NiSi2P3 in Imm2 by DFT (r2SCAN) → average volume per atom 17.1 A^3/atom
La2YCuO6 in P2/m by SevenNet-0 (machine-learned potential) → enthalpy of formation -2.74 eV/atom
Ca2CuO2F2 in I4/mmm by DFT (LDA) (remark: without LO-TO splitting) → ω_max(Γ) 738 cm^-1
InAl2GaP4 in Pmm2 by DFT (r2SCAN) → average volume per atom 21.6 A^3/atom
Ni4CdSb in C2/m by DFT (PBEsol) → B0 165 GPa
PbO2 in Pnma by DFT (r2SCAN) → cell length a 8.085 Å, lattice parameter b 3.512 Å, lattice constant c 5.633 Å, crystallographic density Dx 9.932 g/cm3, mean nearest-neighbour distance 2.211 Å; vs experiment: PbO2 (P42/mnm): density 9.4 g/cm³ (298 K)
CdSiN2 in I-42d by hybrid DFT (HSE06) → calculated energy gap 3.01 eV
ScAlPAs in R3m by r2SCAN+D3(BJ)-ATM → static dielectric constant κ 11.3
Hg7Se5Te2 in R3m by DFT (PBEsol) (remark: doubtful; metallic, and in good metals electrons carry most of the heat; the lattice part leaves out scattering by electrons, so may be too high) → phonon thermal conductivity along the c-axis at 300 K 0.926 W m-1 K-1
orthorhombic SiS2 in Ibam, -1.5% uniaxial strain along [010] by r2SCAN+D4 → average volume per atom 24.4 A^3/atom; vs experiment: unstrained SiS2 (Ibam): volume 24.65 Å³/atom (diffraction)
KCuCdS2 in Cmme by DFT (PBEsol) → average volume per atom 23.6 A^3/atom
MoPd2 in Cmcm by DFT (r2SCAN) → room-temperature resistivity 16.3 micro-ohm cm